Within hybrid DFT (HSE06), alpha-ThSi2-type LaSi₂ is found to have a volume of 21.7 Å³ per atom.
monazite-type CePO₄ was studied in r2SCANh, where its formation energy equals -3.33 eV per atom. In the lab, CePO4 (P21/c) shows a formation enthalpy of -1964 kJ/mol (powder, 298 K, oxide melt solution calorimetry).
alpha-CaF₂ was studied in DFT (r2SCAN), where its cohesive energy equals 5.53 eV per atom. Experiment gives CaF2 (Fm-3m) a cohesive energy of 1549 kJ/mol (atomization energy of the solid, per formula unit).
matlockite-type BaClF was studied in SCAN, where its elastic constant C33 equals 66.7 GPa, its elastic constant C44 equals 23.0 GPa and its elastic constant C66 equals 25.5 GPa. Experimentally, it has a C33 of 65.6 GPa (sound velocities), a C44 of 20.4 GPa (sound velocities) and a C66 of 23.8 GPa (sound velocities).
Within r2SCAN+D4, Ba₂HgS₅ (Pnma, #62) is found to have a formation energy of -1.37 eV per atom.
celestite (SrSO₄) was studied in B3LYP, where its lattice constant a equals 8.427 Å, its lattice constant b equals 5.490 Å and its lattice constant c equals 6.961 Å. Experimentally, SrSO4 (Pnma) has a = 8.371, b = 5.355, c = 6.87 Å (diffraction, on the paper's own axes).
Zn2GeO4 (R-3) (on the r2SCAN structure) was studied in r2SCAN0, where its computed band gap equals 5.14 eV. In the lab, Zn2GeO4 (R-3) shows a band gap of 4.4 eV (powder, diffuse reflectance).
LiBaF₃ (Pm3̄m, #221) was studied in HSEsol, where its computed band gap equals 8.68 eV. When it is measured, the optical gap is 10.08 eV (single crystal, VUV absorption edge).
Within HSE06+D3, cubic KTaO₃ is found to have an electronic permittivity of 4.51. Measurements on it find an electronic permittivity of 4.592.
Within hybrid DFT (HSE06), pyrite-type ZnS₂ is found to have a computed band gap of 2.52 eV. When it is measured, the band gap is 2.7 eV.
C15 ScIr₂ was studied in optB86b-vdW, where its volume equals 16.6 Å³ per atom. In experiments on it, the volume is 16.53 Å³/atom (diffraction).
CaB6 (Pm-3m) was studied in DFT (PBEsol), where its formation energy equals -0.39 eV per atom. When it is measured, the formation enthalpy is -28.6 kcal/mol (298 K).
ZrO₂ (P4₂/nmc, #137) was studied in r2SCAN+D3, where its lattice constant a equals 3.593 Å and its lattice constant c equals 5.202 Å. Experiment gives it a = 5.11 Å (tetragonal, face-centred fluorite-type cell).
Within DFT (r2SCAN), NaLuS2 (R-3m) is found to have a formation energy of -2.11 eV per atom.
monticellite (CaMgSiO4) (Pnma) was studied in r2SCAN+D4, where its formation energy equals -3.25 eV per atom. When it is measured, the formation enthalpy is -528.7 kcal/mol (monticellite, single crystal, 298 K).
CeRu₂Si₂ (I4/mmm, #139) was studied in r2SCAN+D3, where its volume equals 16.9 Å³ per atom. Experimentally, it has a volume of 17.15 Å³/atom (diffraction).